formula	space group	system	measured	theory	calculated E_gap [eV]
C4H5F2NO2	P21/c	at 3 GPa	-	rVV10	5.40
hexagonal close-packed Ru	-	+1.5% uniaxial strain parallel to [112̄0]	unstrained Ru (hexagonal, P63/mmc): band gap = 0 eV (a metal, no gap)	HSE06	0.00
half-Heusler YNiBi	-	-1% (001) biaxial strain	-	HSEsol	0.28
NbRu₂Zn	Fm3̄m	-	-	HSEsol	0.00
UO₂F₂	R3̄m	-	-	TASK	2.90
Ga₄AlBN₆	P3m1	-	-	MGGAC	3.04
NaTi2O4	Pnma	-	-	LAK	0.00
BaCaSn2O6	P4/mmm	-	-	GW (G0W0@HSE06)	3.73
HfSe₃	Cmcm	-1% (010) biaxial strain	unstrained HfSe3 (ZrSe3 type, P21/m): optical gap = 1.02 eV (diffuse reflectance spectroscopy)	HSE03	0.58
ScHfAu₄Si₂	Amm2	under biaxial strain of -2.4% in the (001) plane, other dimensions fixed	-	HSE12s+SOC	0.00
Ga2STe2	R-3m	-	-	HSE06	0.00
MgZn₂O₃	P3m1	-1.2% uniaxial strain parallel to [112̄0]	MgZn2O3 (alloy, P63mc): band gap = 3.99 eV (film, optical transmission)	GW (G0W0@r²SCAN)	3.02
Sn₃Ge₂SiN₈	R3m	-	-	HSE06	2.06
IrAl₅	P4/mmm	-	-	HSE06	0.00
K₂ZnSnSe₄	I4̄2m	-	-	HSE06	2.80
C₁₄H₁₈Ag₂Cl₄N₂	C2/m	under biaxial strain of +3% in the (001) plane, other dimensions fixed	-	rVV10	0.51
Ag2AlGaSSe3	P1	-	-	HSE06	2.09
Ir₃PtAl₄	P2/m	-	-	M06-SX	0.00
A15 Ti₃Ir	-	uniaxial ε_[110] = +2.25%, ε_⊥ = 0	unstrained Ti3Ir (A15, Pm-3n): band gap = 0 eV (a metal, no gap)	r²SCAN-L	0.00
CsRb₂Ag₃BiSb	R3m	-	-	HLE17	1.69
Cu₄Ca₂SiGeS₈	Amm2	-	-	HSE12s	2.75
Hg3GeS2Se2	Cmmm	-	-	HSE12	0.00
Ba2Pd3O5	Cmmm	at 20 GPa	-	PBEsol+DMFT	0.00
Pt₂Al₃	P3̄m1	shear strain of +1.5% between the [0001] and [11̄00] directions	-	PBEsol	0.00
HfTe2I2	P-1	-	-	r²SCAN+D3(BJ)	1.10
Pt₂Ni₂Ru₃Rh	I4mm	-	-	HISS	0.00
K₂CdTiO₄	I4̄	-	-	DD-r²SCANH	6.13
NbF5	P4/n	at 4.5 GPa	-	HSE06+D3	7.05
Sc₂Pb	P4/nmm	-	-	HSE06	0.00
WAu₃	P6₃/mmc	-	-	r2SCAN	0.00
SrCaP₄	C2	pressure: 2 GPa	-	HSE12	0.00
Ag3SnF7	R3m	-	-	r²SCANh	2.12